Computed values

We ran PET-OMat-S (machine-learned potential) on LiHgAs in F-43m (remark: without LO-TO splitting) and found that its highest zone-center phonon is 210 cm-1.
When Li2CN2 in I4/mmm is calculated with PBEsol (remark: without LO-TO splitting), the highest zone-center phonon is 2043 cm-1. When Li2CN2 (I4/mmm) is measured, the highest zone-centre phonon is 2035 cm⁻¹ (powder, diffuse-reflectance FTIR).
We ran r2SCAN on PtRuTa2 in I4/mmm, no. 139 (remark: without LO-TO splitting) and found that its highest zone-center phonon is 208 cm-1.
When NbVC2 in P-6m2, no. 187 is calculated with PBEsol (remark: without LO-TO splitting), the highest zone-center phonon is 773 cm-1.
When NbWCSi in P3m1, no. 156 is calculated with r2SCAN (remark: without LO-TO splitting), the highest zone-center phonon is 633 cm-1.
We ran SevenNet-l3i5 (machine-learned potential) on cubic TaC (+0.5% equibiaxial strain in (001)) (remark: without LO-TO splitting) and found that its highest zone-center phonon is 504 cm-1.
When InP (+2% [111] uniaxial strain) is calculated with Vashishta (force field) (remark: without LO-TO splitting), the highest zone-center phonon is 315 cm-1. Experimentally, unstrained InP (zincblende, F-43m) has a highest zone-centre phonon of 308.2 cm⁻¹ (4.2 K, quoted from earlier work).
When VTiC2 in P-4m2, no. 115 is calculated with PET-MAD-S 1.6 (machine-learned potential) (remark: without LO-TO splitting), the highest zone-center phonon is 703 cm-1.
When hcp Mg (+3% equibiaxial strain in (10-10)) is calculated with PBE+rVV10L (remark: without LO-TO splitting), the highest zone-center phonon is 228 cm-1. In the lab, unstrained Mg (hcp, P63/mmc) shows a highest zone-centre phonon of 7.23 THz (290 K, Γ3+ mode, from force-constant fit to measured phonon data).
We ran PBEsol on IrCu in P4/mmm, no. 123 (remark: without LO-TO splitting) and found that its highest zone-center phonon is 252 cm-1.
We ran PBEsol on rock-salt CaSe in Fm-3m, no. 225 (remark: without LO-TO splitting) and found that its highest zone-center phonon is 182 cm-1. In experiments on it, the highest zone-centre phonon is 168 cm⁻¹ (single crystal, infrared reflection).
We ran PBE on AlB2-type NbB2 (remark: without LO-TO splitting) and found that its highest zone-center phonon is 779 cm-1.
When Co2P in Fm-3m, no. 225 is calculated with PBEsol (remark: without LO-TO splitting), the highest zone-center phonon is 418 cm-1.
We ran PBEsol on Sn2Ni3P2 in R-3m, no. 166 (remark: without LO-TO splitting) and found that its highest zone-center phonon is 402 cm-1.
We ran r2SCAN on Ta2VN3 in P-6m2 (remark: without LO-TO splitting) and found that its highest zone-center phonon is 650 cm-1.
We ran PET-OMAD-S (machine-learned potential) on Cu2ScSi2 in I4/mmm, no. 139 (remark: without LO-TO splitting) and found that its highest zone-center phonon is 519 cm-1.
We ran SevenNet-0 (machine-learned potential) on AlNi2Ti in Fm-3m, no. 225 (remark: without LO-TO splitting) and found that its highest zone-center phonon is 252 cm-1.
We ran PBE on InSb (remark: without LO-TO splitting) and found that its highest zone-center phonon is 165 cm-1. Experimentally, it has a highest zone-centre phonon of 179.6 cm⁻¹ (zincblende, 300 K, polarized micro-Raman).
We ran PBEsol on BaAlGeH in P3m1 (remark: without LO-TO splitting) and found that its highest zone-center phonon is 1248 cm-1. In experiments on it, the highest zone-centre phonon is 1250 cm⁻¹ (powder, infrared and inelastic neutron scattering).
We ran PBEsol on SnPbSe2 in R-3m, no. 166 (remark: without LO-TO splitting) and found that its highest zone-center phonon is 142 cm-1.
When β-NaN3 (at p = 6 GPa) is calculated with PET-OMat-S (machine-learned potential) (remark: without LO-TO splitting), the highest zone-center phonon is 2325 cm-1.
We ran PET-MAD-S 1.6 (machine-learned potential) on WZrN in P4/nmm, no. 129 (remark: without LO-TO splitting) and found that its highest zone-center phonon is 425 cm-1.
When CdAs2 in I4122, no. 98 (at p = 1.5 GPa) is calculated with PBEsol (remark: without LO-TO splitting), the highest zone-center phonon is 258 cm-1.
When NbTiN2 in P-6m2, no. 187 is calculated with PET-OMat-S (machine-learned potential) (remark: without LO-TO splitting), the highest zone-center phonon is 614 cm-1.
We ran PET-OMAD-S (machine-learned potential) on TiZrMoN3 in I4mm, no. 107 (remark: without LO-TO splitting) and found that its highest zone-center phonon is 594 cm-1.
We ran PBE+rVV10L on hcp Ag (at p = 4.5 GPa) (remark: without LO-TO splitting) and found that its highest zone-center phonon is 182 cm-1.
When RbLaS2 in R-3m is calculated with PBEsol (remark: without LO-TO splitting), the highest zone-center phonon is 238 cm-1.
When AlBN2 in R3m, no. 160 is calculated with PBEsol (remark: without LO-TO splitting), the highest zone-center phonon is 1022 cm-1.
When VMoN2 in Imm2 is calculated with PBEsol (remark: without LO-TO splitting), the highest zone-center phonon is 643 cm-1.
When SnAl2 in Fm-3m, no. 225 is calculated with PBE (remark: without LO-TO splitting), the highest zone-center phonon is 176 cm-1.
We ran PBEsol on NbHfCN in P3m1, no. 156 (remark: without LO-TO splitting) and found that its highest zone-center phonon is 723 cm-1.
We ran r2SCAN on AlB2-type VB2 (under uniaxial strain of +1.5% in the [11-20] direction, other dimensions fixed) (remark: without LO-TO splitting) and found that its highest zone-center phonon is 920 cm-1.